DFT (PBEsol) gives CoCu3Ni4 (P4/mmm) an E_form of 0.03 eV atom⁻¹.

PET-OMat-S (machine-learned potential) gives ordered Zr0.5Ti0.5FeIrGa (P-4m2) a lowest zone-center optical phonon frequency (negative if imaginary) of 102.8 cm^-1.

rSCAN predicts that PdNi3Co4 (P-6m2) has an electronic density of states near the Fermi level (within about 0.2 eV) of 0.918 states/eV per atom, a spin polarization P close to the Fermi level of -71.90 % and a largest atomic spin magnetic moment of 1.942 μ_B.

rev-vdW-DF2 gives SnMg2Rh2 (P-3m1) an E_form of -0.43 eV atom⁻¹.

DFT (r2SCAN) gives Al2Fe3Si (P-3m1) (-1% biaxial strain in the (0001) plane) an electronic density of states near the Fermi level (within about 0.2 eV) of 0.742 states/eV per atom, a spin polarization P close to the Fermi level of -64.30 %, a largest atomic spin magnetic moment of 0.576 μ_B, an energy difference ΔE with respect to the unstrained lattice of 3.201 meV per atom and a direction-averaged in-plane stress σ_ip (positive for tension) of -4.755 GPa.

optB88-vdW predicts that AsFCl2 (Cm) (at 1 GPa) has a directionally averaged hole effective mass (harmonic mean) of 1.522 mₑ.

DFT (r2SCAN) predicts that GaPt2Hg2 (Immm) has an E_form of -0.23 eV atom⁻¹.

vdW-DF-C09 gives Li2SiTe3 (Imm2) a mean atomic volume of 29.5 Å^3/atom.

PET-OMat-S (machine-learned potential) gives CuMnSi2 (P21) a mean atomic volume of 11.8 Å^3/atom.

PET-OMAD-S (machine-learned potential) predicts that Hf4AlC3 (P63/mmc) has a mean atomic volume of 14.3 Å^3/atom.

DFT (PBEsol) predicts that Ni5Co2Ru5 (C2/m) has a density ρ of 10.93 g/cc, an average nearest-neighbor distance ⟨d_NN⟩ of 2.503 Å, a unit-cell parameter a of 10.87 Å, a unit-cell parameter b of 3.584 Å, a c-axis lattice parameter of 8.023 Å and a conventional unit-cell parameter β of 116.9 deg.

MACE-MPA-0 (machine-learned potential) predicts that ordered Cs1.5Na1.5P (P3m1) has a VRH shear modulus G of 6.60 GPa, an E_Hill of 16.62 GPa, a C11 of 32.36 GPa, a C12 of 9.21 GPa, a C13 of 4.46 GPa and a C33 of 13.50 GPa.

MACE-MPA-0 (machine-learned potential) gives Co2SiGe (Cm) (+1.6% uniaxial strain along [001]) a mean atomic volume of 12.6 Å^3/atom.

r²SCANh predicts that Al4SiC4 (P63mc) (+1% uniaxial strain along [0001]) has a calculated direct gap E_g,dir of 2.761 eV. In the lab, unstrained Al4SiC4 (hexagonal wurtzite-type Al4SiC4, P63mc) shows a smallest direct gap of 3.2 eV (phase modulated spectroscopic ellipsometry).

PET-OMat-S (machine-learned potential) predicts that Au2GeSe3 (Imm2) has a mean atomic volume of 26.2 Å^3/atom.

DFT (PBEsol) predicts that VHf4CN4 (I4mm) has a mean atomic volume of 11.1 Å^3/atom.